DD-r2SCANH predicts that Br3 I1 [P-1] has a theoretical VBM–CBM gap of 2.75 eV.

LMBJ gives C<sub>4</sub>H<sub>6</sub>N<sub>6</sub>Se<sub>3</sub> [C2/c] a direction-averaged hole mass m<sub>h</sub> (harmonic mean) of 2.691 m₀.

r²SCAN predicts that ordered MgSe<sub>0.125</sub>Te<sub>0.875</sub> [Pmm2] (+1.5% uniaxial strain along [010]) has an electron effective mass m* of 0.23 m₀.

TASK gives Al1 Au1 S2 [P4<sub>2</sub>/m] (remark: doubtful) a direction-averaged hole mass m<sub>h</sub> (harmonic mean) of 1.526 m₀.

GGA-PBEsol gives Co2 Ni2 Pt5 Ru1 [P2/m] a lowest zone-center optical phonon frequency (negative if imaginary) of 58.16 cm-1.

GGA-PBEsol gives ordered Mg<sub>0.25</sub>Cd<sub>0.75</sub>O [Pmmm] a cell volume per atom of 12.3 Å³ per atom.

In the lab, LaSb (Fm-3m) shows a volume of 33.93 Å³/atom (diffraction). HSE predicts that LaSb (lanthanum antimonide) [P4/mmm] has a cell volume per atom of 30.1 Å³ per atom.

As measured, C16H12O2S9 (P-1) has a = 6.556, b = 9.963, c = 16.133 Å (single crystal, 150 K, single-crystal X-ray diffraction, on the paper's own axes). rVV10 predicts that C<sub>16</sub>H<sub>12</sub>O<sub>2</sub>S<sub>9</sub> [P-1] has a unit cell dimension a of 6.467 Å, a unit-cell edge length b of 9.929 Å, a lattice parameter c of 16.11 Å, a crystal density of 1.781 g/cm^3 and a mean NN distance of 1.310 Å.

PET-OMat-S (machine-learned potential) predicts that ordered In<sub>0.375</sub>Ga<sub>0.5</sub>Al<sub>0.125</sub>As [Pm] (-1% biaxial strain in the (010) plane) has an E(ε) − E(0) of 1.808 meV atom⁻¹ and a mean in-plane stress (negative in compression) of -1.137 GPa.

PET-MAD-S 1.6 (machine-learned potential) predicts that O8 Pb1 Sr1 W2 [I-4] has a cell volume per atom of 14.8 Å³ per atom.

TPSS predicts that ScTaN2O [P4mm] (at 10 GPa) has an electron effective mass m* of 0.27 m₀.

PET-OMat-S (machine-learned potential) predicts that BaCo2Pb2 [I4/mmm] has a lowest zone-center optical phonon frequency (negative if imaginary) of 20.65 cm-1.

HSE predicts that FeSi5 [I4/mcm] has a density of states N(E) averaged over approximately E<sub>F</sub> ± 0.4 eV of 0.342 states/eV per atom.

MACE-MPA-0 (machine-learned potential) predicts that ordered Zr<sub>0.75</sub>Ti<sub>0.25</sub>O<sub>2</sub> [P-43m] (-1.2% biaxial strain in the (001) plane) has a cell volume per atom of 11.2 Å³ per atom.

SevenNet-0 (machine-learned potential) gives Fe1 Ni1 Pd1 V1 [P2/m] an isotropic shear modulus μ (Hill approximation) of 34.79 GPa, an isotropic Young's modulus in the Voigt–Reuss–Hill (VRH) scheme of 97.91 GPa, a Poisson's ratio (Voigt–Reuss–Hill average) of 0.407, a polycrystalline longitudinal elastic wave velocity v<sub>l</sub> of 5.009 km s⁻¹, a shear sound speed (polycrystalline) of 1.981 km s⁻¹ and a Debye temperature from elastic constants of 286.2 K.

r²SCAN predicts that Fe1 Hf1 Mn1 Nb1 [F-43m] has a cell volume per atom of 14.6 Å³ per atom.

HSE gives CoCu3 [P4/nmm] a net spin moment of 0.47 Bohr magnetons per atom.

HISS gives Nb15 Ti1 [Pm-3m] (+2.4% biaxial strain in the (110) plane) a density of states N(E) averaged over approximately E<sub>F</sub> ± 0.4 eV of 1.097 states/eV per atom, an E(ε) − E(0) of 1.407 meV atom⁻¹ and a mean in-plane stress (negative in compression) of 0.479 GPa.

r2SCAN+rVV10 gives PbS [Cmcm] (at 6 GPa) a median optical transition energy of 3.478 eV.

HSE predicts that Au3BiS4 [C2/m] has a theoretical VBM–CBM gap of 0.00 eV.

HSEsol gives Mg1 Pd5 [P-62m] a density of states N(E) averaged over approximately E<sub>F</sub> ± 0.2 eV of 0.754 states/eV per atom.

SevenNet-l3i5 (machine-learned potential) gives Ba1 Hf2 O6 Pb1 [Pmm2] a cell volume per atom of 14.7 Å³ per atom.

PET-OMat-S+D3(BJ) (machine-learned potential) predicts that S4 Se2 Sn2 Zr1 [Cm] has a cell volume per atom of 23.5 Å³ per atom.

v2-sregTM gives WC-type zirconium monotelluride (+3% uniaxial strain along [1-100]) an average electron speed at the Fermi level of 2.619 10⁵ m/s.